{"formula": "InGa4N5", "sg": "No. 44", "measured": "In0.20Ga0.80N (alloy, P63mc): band gap 2.4 eV (film, 298 K, n-type, corrected for Fermi energy using interpolated electron mass, resonant Raman scattering)", "xc": "DD-RSH-CAM", "calculated maximum bandgap in the neighbourhood of the Fermi energy [eV]": 2.539, "calculated electronic gap between occupied and empty levels [eV]": 2.539}
{"formula": "Cs3RbAg2Bi2", "sg": "No. 6", "xc": "HSE06", "calculated maximum bandgap in the neighbourhood of the Fermi energy [eV]": 1.330, "calculated electronic gap between occupied and empty levels [eV]": 1.330}
{"formula": "ferroelectric lithium tantalate", "sg": "No. 161", "case": "vanadium replacing Ta, 1 of 14 replaced", "measured": "undoped LiTaO3 (R3c): band gap 4.8 eV (powder, UV-vis diffuse reflectance)", "xc": "r2SCAN+D3(BJ)", "calculated maximum bandgap in the neighbourhood of the Fermi energy [eV]": 3.149, "calculated electronic gap between occupied and empty levels [eV]": 3.149}
{"formula": "RbLi2InCl6", "sg": "R-3", "case": "neutral Cl vacancy, 30-atom cell", "xc": "HSE06", "calculated maximum bandgap in the neighbourhood of the Fermi energy [eV]": 2.743, "calculated electronic gap between occupied and empty levels [eV]": 1.409, "total magnetic moment per cell [Bohr magnetons]": 1, "maximum spin magnetic moment on a single atom [Bohr magnetons]": 0.305}
{"formula": "Al3N2P", "sg": "No. 8", "case": "point defect Ge_Al (site 5 of 6), 1 of 36 replaced", "xc": "HSE06", "remark": "doubtful: the cell isn't fully relaxed", "calculated maximum bandgap in the neighbourhood of the Fermi energy [eV]": 0.693, "calculated electronic gap between occupied and empty levels [eV]": 0.000}
{"formula": "MgSc6SnN8", "sg": "No. 111", "xc": "r2SCANh", "calculated maximum bandgap in the neighbourhood of the Fermi energy [eV]": 2.937, "calculated electronic gap between occupied and empty levels [eV]": 2.937}
{"formula": "GeSi6", "sg": "R-3m", "xc": "TASK", "calculated maximum bandgap in the neighbourhood of the Fermi energy [eV]": 0.987, "calculated electronic gap between occupied and empty levels [eV]": 0.987}
{"formula": "post-perovskite magnesium metagermanate", "sg": "No. 63", "case": "point defect Au_Mg, 1 of 6 replaced", "measured": "undoped MgGeO3 (Pbca): optical gap 5.68 eV (polycrystal, 295 K, diffuse reflectance)", "xc": "HSE06", "calculated maximum bandgap in the neighbourhood of the Fermi energy [eV]": 2.293, "calculated electronic gap between occupied and empty levels [eV]": 2.293, "total magnetic moment per cell [Bohr magnetons]": 1, "maximum spin magnetic moment on a single atom [Bohr magnetons]": 0.556}
{"formula": "KNaAu2Se2", "sg": "Amm2", "xc": "mBEEF", "calculated maximum bandgap in the neighbourhood of the Fermi energy [eV]": 2.183, "calculated electronic gap between occupied and empty levels [eV]": 2.183}
{"formula": "In5Ga3P6Sb2", "sg": "No. 42", "case": "neutral point defect V_In (next to 4 P), 32-site supercell", "xc": "HSE06", "calculated maximum bandgap in the neighbourhood of the Fermi energy [eV]": 0.902, "calculated electronic gap between occupied and empty levels [eV]": 0.000}
{"formula": "C40 chromium disilicide", "case": "point defect Ru_Si, 1 of 18 replaced", "measured": "undoped CrSi2 (P6222): band gap 0.35 eV", "xc": "HSE06", "calculated maximum bandgap in the neighbourhood of the Fermi energy [eV]": 0.328, "calculated electronic gap between occupied and empty levels [eV]": 0.000}
{"formula": "MgAl2O4", "sg": "Cmcm", "case": "Cd substituting for Al, 1 in 20", "xc": "evGW@r2SCAN", "calculated maximum bandgap in the neighbourhood of the Fermi energy [eV]": 5.336, "calculated electronic gap between occupied and empty levels [eV]": 2.585}
{"formula": "MgCd2HgTe4", "sg": "No. 38", "case": "neutral point defect V_Te (next to 2 Cd and 2 Mg), 32-site supercell", "xc": "DD-PBE0", "calculated maximum bandgap in the neighbourhood of the Fermi energy [eV]": 1.315, "calculated electronic gap between occupied and empty levels [eV]": 1.315}
{"formula": "Cs2K2ZnSb2", "sg": "No. 166", "case": "neutral point defect V_Sb, 28-site supercell", "xc": "sX-LDA", "calculated maximum bandgap in the neighbourhood of the Fermi energy [eV]": 0.698, "total magnetic moment per cell [Bohr magnetons]": 1, "maximum spin magnetic moment on a single atom [Bohr magnetons]": 0.112}
{"formula": "Ba2ZrTiO6", "sg": "No. 99", "case": "neutral point defect Zr_i, 30-site supercell", "measured": "undoped Ba2ZrTiO6 (alloy, Pm-3m): band gap 3.3 eV (diffuse reflectance)", "xc": "DD-PBE0", "calculated maximum bandgap in the neighbourhood of the Fermi energy [eV]": 2.486, "calculated electronic gap between occupied and empty levels [eV]": 1.037, "total magnetic moment per cell [Bohr magnetons]": 2, "maximum spin magnetic moment on a single atom [Bohr magnetons]": 0.685}
{"formula": "In6TeO12", "sg": "No. 148", "xc": "PBEsol", "calculated maximum bandgap in the neighbourhood of the Fermi energy [eV]": 1.156, "calculated electronic gap between occupied and empty levels [eV]": 1.156}